Simulation summary

With HSE12s, we obtain for Ba₆SiGeO₂ (space group I4̄2m) (-1.5% uniaxial strain along [110]) a theoretical band gap of 0.2 eV. With GW (G0W0@r2SCAN), we obtain for Cd4SSe2Te (space group Amm2) (at 4 GPa) a theoretical band gap of 1.2 eV. Calculations on K₂PdH₃Cl (space group Amm2) with r²SCAN yield a theoretical band gap of 2.6 eV. With HSE, we obtain for Cu₂GeSeS₂ (space group Cc) a theoretical band gap of 1.0 eV. With HSE, we obtain for wollastonite-type calcium metagermanate (+2.4% biaxial strain in the (001) plane) a theoretical band gap of 5.2 eV. With LDA, we obtain for C₈H₈OSe₂ (space group P1̄) (at 2 GPa) a theoretical band gap of 1.6 eV. With HSE06+D3(BJ), we obtain for C12H8Br2CuN4 (space group P-1) a theoretical band gap of 3.0 eV. With OFR2, we obtain for V2CrSi6 (space group C222) a theoretical band gap of 0.0 eV. Calculations on a 2D sheet of Sn₂SeTe (on the lattice of Ge2SeTe) with HSE12 yield a theoretical band gap of 0.0 eV. As measured, MnC2N2S2 (C2/m) has a band gap of 4.2 eV (powder, diffuse reflectance). Calculations on MnC₂N₂S₂ (space group C2/m) (spins 120° spiral) with HSE06+D3(BJ) yield a theoretical band gap of 3.6 eV. Calculations on LuTe (space group P-6m2) (on the lattice of HfTe) with HISS yield a theoretical band gap of 0.0 eV. With r²SCAN, we obtain for ZrNbAl₆ (space group Amm2) (on the lattice of ZrNbZn6) a theoretical band gap of 0.0 eV. With GGA-PBEsol, we obtain for strontium zirconate (space group Pnma) a theoretical band gap of 3.7 eV. With HSE, we obtain for Pb₃Sn₂MgS₆ (space group C2/m) a theoretical band gap of 0.6 eV. Calculations on La₂YAlO₆ (space group I4/m) with HSE yield a theoretical band gap of 4.8 eV. Calculations on Sn3S3Se2Te (space group P3m1) with HSE03 yield a theoretical band gap of 0.0 eV. Calculations on InTe₂ (space group P3̄m1) with HSE yield a theoretical band gap of 0.0 eV. With M06, we obtain for Cd₃MgS₂Se₂ (space group Cmmm) a theoretical band gap of 1.1 eV. With HISS, we obtain for LaIr2Zn2 (space group I4/mmm) a theoretical band gap of 0.0 eV. With r²SCAN, we obtain for BaSrAg₂PSb (space group Imm2) a theoretical band gap of 0.0 eV. Calculations on thallium(I) telluride (space group P3̄m1) (+4.5% biaxial strain in the (0001) plane, other dimensions held) with r2SCANh yield a theoretical band gap of 0.9 eV. With GGA-PBEsol, we obtain for GaTeS (space group P2₁/c) a theoretical band gap of 0.0 eV. Calculations on Ga₈PAs₄Sb₃ (space group R3m) with mBEEF yield a theoretical band gap of 0.0 eV. Calculations on C₂H₄N₂S₂ (space group P2₁/c) with MN12-SX yield a theoretical band gap of 3.2 eV.